Simulation summary

* Sr2ScNbO6 (P21/c): r2SCAN meta-GGA formation energy -3.42 eV/atom
* intermetallic NpFe4Al8 (I4/mmm): r2SCAN meta-GGA formation energy -0.33 eV/atom
* FeO (C2/m): HSE06 hybrid DFT formation energy -1.53 eV/atom [measured: FeO (Fm-3m): formation enthalpy = -272 kJ/mol (powder, tabulated thermochemical value)]
* zirconium tin telluride (ZrSnTe4) (Cmc2_1): r2SCAN meta-GGA formation energy -0.65 eV/atom